We ran DFT-r2SCAN on Sr2Au3Cd5 [Ibam] and found that its incompressibility is 54 GPa.
We ran DFT-PBEsol on PbMg7Hg8O16 [C2/m] and found that its net magnetic moment μ is 0.00 μB/atom.
We ran DFT-r2SCAN on the (131) facet of BaCuSn2 [Cmcm] and found that its work function φ is 3.37 eV.
When Rb13Ir26Sb26O [I4/m] (no spin) is calculated with r2SCAN+rVV10, the average volume per atom is 25.6 Å^3/atom.
When CaTaPd6 [P4/mmm] is calculated with DFT-r2SCAN, the incompressibility is 149 GPa.
We ran r2SCAN+U on Cu15Mg8CoO32 [C2/m] (remark: the magnetic order is undecided) and found that its net magnetic moment μ is 0.04 μB/atom.
We ran DFT-r2SCAN on a neutral N vacancy in CaInN [P4/nmm] and found that its change in net spin moment caused by a single vacancy is 0.00 μ_B.
We ran DFT-HSE06 on Sr5Nb4O15 [P-3c1] and found that its calculated band gap is 4.40 eV. Measurements on Sr5Nb4O15 (P-3c1) find a band gap of 4.04 eV (powder, diffuse reflectance onset).
We ran DFT-HSE06 on RbLaSe4 [P4/nbm] and found that its calculated band gap is 1.59 eV.
We ran DFT-r2SCAN on MgTi4N5 [Immm] and found that its formation energy from the elements is -1.80 eV/atom.
We ran revTPSS on SrZnBi2 [I4/mmm] and found that its net magnetic moment μ is 0.00 μB/atom.
We ran DFT-HSE06 on Ag8MnSb7S8 [P1] and found that its calculated minimum direct band gap is 0.29 eV.